We ran PET-OMAD-S (machine-learned potential) on LuTlS2 (R-3m) and found that its single-crystal elastic constant C44 is 28.26 GPa, its Hill-averaged Poisson ratio is 0.337, its vL (polycrystal) is 3.102 km s⁻¹, its shear sound speed (polycrystalline) is 1.538 km s⁻¹ and its Debye temperature from elastic constants is 178.6 K.
Experimentally, Te (P3121) at ambient pressure has a longitudinal speed of sound of 2610 m/s, or 2.61 km/s. Experimentally, Te (P3221) at ambient pressure has a transverse speed of sound of 1.41 km/s (polycrystal, 98% dense, ultrasonic pulse-echo). Experimentally, Te (hexagonal, P3121) at ambient pressure has a Poisson's ratio of 0.33. Experimentally, Te (trigonal, P3121) at ambient pressure has a C44 of 30.94 GPa (single crystal, 298 K) and a Debye temperature of 153 K. We ran PBEsol on Te (tellurium) (P3121) (1.5 GPa) and found that its single-crystal elastic constant C44 is 55.44 GPa, its Hill-averaged Poisson ratio is 0.253, its vL (polycrystal) is 3.512 km s⁻¹, its shear sound speed (polycrystalline) is 2.021 km s⁻¹ and its Debye temperature from elastic constants is 213.1 K.
We ran HSE06 on CGe4Sn (I-4m2) (remark: doubtful: the cell is unstable against strain in DFT) and found that its single-crystal elastic constant C44 is 58.99 GPa, its Hill-averaged Poisson ratio is 0.254, its HV (empirical estimate) is 7.314 GPa, its vL (polycrystal) is 5.082 km s⁻¹, its shear sound speed (polycrystalline) is 2.919 km s⁻¹ and its Debye temperature from elastic constants is 352.7 K.
We ran PET-OMat-S+D3(BJ) (machine-learned potential) on ordered Mg0.125Cd0.25Zn0.625O (P3m1) and found that its single-crystal elastic constant C44 is 29.43 GPa, its Hill-averaged Poisson ratio is 0.369, its vL (polycrystal) is 5.442 km s⁻¹, its shear sound speed (polycrystalline) is 2.480 km s⁻¹ and its Debye temperature from elastic constants is 352.8 K.
We ran MACE-MPA-0 (machine-learned potential) on N2RuSr2 (I4/mmm) and found that its single-crystal elastic constant C44 is 21.18 GPa, its Hill-averaged Poisson ratio is 0.281, its vL (polycrystal) is 4.468 km s⁻¹, its shear sound speed (polycrystalline) is 2.466 km s⁻¹ and its Debye temperature from elastic constants is 304.3 K.
When ordered Zn0.5Hg0.5GeO3 (R3) is calculated with SevenNet-l3i5+D3(BJ) (machine-learned potential), the single-crystal elastic constant C44 is 68.52 GPa, the Hill-averaged Poisson ratio is 0.303, the vL (polycrystal) is 6.059 km s⁻¹, the shear sound speed (polycrystalline) is 3.218 km s⁻¹ and the Debye temperature from elastic constants is 489.8 K.
When Mg3Pd2CuGa3 (P-62m) is calculated with PET-OMat-S (machine-learned potential), the single-crystal elastic constant C44 is 46.81 GPa, the Hill-averaged Poisson ratio is 0.306, the vL (polycrystal) is 4.509 km s⁻¹, the shear sound speed (polycrystalline) is 2.383 km s⁻¹ and the Debye temperature from elastic constants is 312.2 K.
We ran PET-MAD-S 1.6 (machine-learned potential) on MoPdV2 (P4/mmm) and found that its single-crystal elastic constant C44 is 94.43 GPa, its Hill-averaged Poisson ratio is 0.310, its vL (polycrystal) is 5.791 km s⁻¹, its shear sound speed (polycrystalline) is 3.039 km s⁻¹ and its Debye temperature from elastic constants is 417.0 K.
When Hg8SSe7 (P3m1) is calculated with PET-OMAD-S (machine-learned potential), the single-crystal elastic constant C44 is 11.32 GPa, the Hill-averaged Poisson ratio is 0.382, the vL (polycrystal) is 2.905 km s⁻¹, the shear sound speed (polycrystalline) is 1.271 km s⁻¹ and the Debye temperature from elastic constants is 140.1 K.
We ran SevenNet-0 (machine-learned potential) on GaIr2Zn (P4/mmm) and found that its single-crystal elastic constant C44 is 57.00 GPa, its Hill-averaged Poisson ratio is 0.421, its vL (polycrystal) is 4.245 km s⁻¹, its shear sound speed (polycrystalline) is 1.568 km s⁻¹ and its Debye temperature from elastic constants is 218.8 K.
When MnSnZn (P4/nmm) is calculated with SevenNet-0 (machine-learned potential) (remark: not the ground state), the single-crystal elastic constant C44 is 23.37 GPa, the Hill-averaged Poisson ratio is 0.305, the vL (polycrystal) is 3.611 km s⁻¹, the shear sound speed (polycrystalline) is 1.912 km s⁻¹ and the Debye temperature from elastic constants is 242.1 K.
When CdS3Se3Zn5 (P3m1) is calculated with PET-OMat-S (machine-learned potential), the single-crystal elastic constant C44 is 23.53 GPa, the Hill-averaged Poisson ratio is 0.299, the vL (polycrystal) is 4.498 km s⁻¹, the shear sound speed (polycrystalline) is 2.407 km s⁻¹ and the Debye temperature from elastic constants is 282.0 K.
When B2InN2P (I-4m2) is calculated with PET-OMAD-S (machine-learned potential), the single-crystal elastic constant C44 is 115.1 GPa, the Hill-averaged Poisson ratio is 0.265, the HV (empirical estimate) is 15.07 GPa, the vL (polycrystal) is 7.839 km s⁻¹, the shear sound speed (polycrystalline) is 4.433 km s⁻¹ and the Debye temperature from elastic constants is 667.2 K.
We ran SevenNet-0 (machine-learned potential) on Al2Mo5Pt (P-4m2) and found that its single-crystal elastic constant C44 is 42.52 GPa, its Hill-averaged Poisson ratio is 0.365, its vL (polycrystal) is 6.001 km s⁻¹, its shear sound speed (polycrystalline) is 2.769 km s⁻¹ and its Debye temperature from elastic constants is 373.0 K.
When GaPt2Sc (P63/mmc) is calculated with PET-MAD-S 1.6 (machine-learned potential), the single-crystal elastic constant C44 is 50.05 GPa, the Hill-averaged Poisson ratio is 0.328, the vL (polycrystal) is 4.312 km s⁻¹, the shear sound speed (polycrystalline) is 2.180 km s⁻¹ and the Debye temperature from elastic constants is 282.8 K.
We ran PET-MAD-S 1.6 (machine-learned potential) on CsNa2As (R-3m) and found that its single-crystal elastic constant C44 is 4.38 GPa, its Hill-averaged Poisson ratio is 0.222, its vL (polycrystal) is 2.920 km s⁻¹, its shear sound speed (polycrystalline) is 1.746 km s⁻¹ and its Debye temperature from elastic constants is 177.7 K.